Computed values

formula	symmetry	system	measured	theory	remark	result
ScInAl₂O₆	No. 146	-	-	mBJ	-	average electron effective mass 0.52 mₑ
Li₃Zr₂Ir₃B	No. 160	-	-	PET-OMAD-S (machine-learned potential)	-	volume 13.7 Å^3/atom
ZrWSe₅	No. 107	-	-	DFT (PBE)	-	mass per unit volume 3.860 g/cm3; average nearest-neighbor distance 2.421 Å; lattice parameter a 6.869 Å; lattice parameter c 12.22 Å; mean bond length between the Zr site and its 5 nearest neighbours 2.567 Å
CoMg	No. 187	-	CoMg (Fd-3m): volume = 15.57 Å³/atom (diffraction)	DFT (PBEsol)	-	volume 13.9 Å^3/atom
Mg₃ZnO₄	No. 47	-1% uniaxial deformation along [100]	-	DFT (PBEsol)	-	energy relative to the unstrained structure 0.924 meV/atom; applied uniaxial stress (σ > 0 for tension) -2.934 GPa
BaSr₃F₈	No. 166	-	-	WC	doubtful: it includes the strain energy of another functional's geometry	formation energy from the elements -4.08 eV per atom
BiTe	No. 225	under biaxial strain of +1% in the (110) plane	BiTe (P-3m1): highest zone-centre phonon = 128 cm⁻¹ (film, Raman at room temperature)	DFT (PBE)	without LO-TO splitting	maximum zone-center phonon frequency (no LO-TO splitting) 90 cm^-1
alpha-BiFeO₃	-	under biaxial strain of +2.4% in the (0001) plane	BiFeO3 (perovskite): saturation moment per atom = 0.01 μB (in a saturating field, 5 K, weak ferromagnetism of canted antiferromagnet, epitaxial film, SQUID magnetometry)	mBJ	-	net magnetization 0.00 μB/atom
SiSn	No. 186	-	-	DFT-LDA	-	volume 26.2 Å^3/atom
Ga2PAs	P3m1	-	-	GFN1-xTB (tight binding)	-	volume 23.2 Å^3/atom
HfTaMoC3	P-3m1	-	-	DFT (PBEsol)	-	near-Fermi-level density of states (DOS, window half-width ≈ 0.4 eV) 0.349 states/eV per atom
LiNbO₃	No. 99	-	LiNbO3 (trigonal, R3c): band gap = 4.0 eV	GW (G0W0@PBE)	-	calculated band gap 3.38 eV
Mg₆ZnS₇	No. 166	+1.5% uniaxial deformation along [0001]	-	DFT (PBE)	-	average electron effective mass 0.41 mₑ
Bi2AsSb3Se4Te5	-	sheet, +1.2% uniaxial strain along a shortest lattice vector	-	CHGNet 0.3.0 (machine-learned potential)	-	energy relative to the unstrained structure -0.641 meV/atom; uniaxial stress as force per unit width (positive for tension) 0.032 N/m
TlIn₂P₃	No. 156	+1.5% uniaxial deformation along [11̄00]	-	DFT (PBEsol)	without LO-TO splitting	maximum zone-center phonon frequency (no LO-TO splitting) 320 cm^-1
Ga₄SeS₃	No. 187	-	-	GLLB-SC	doubtful	average electron effective mass 0.22 mₑ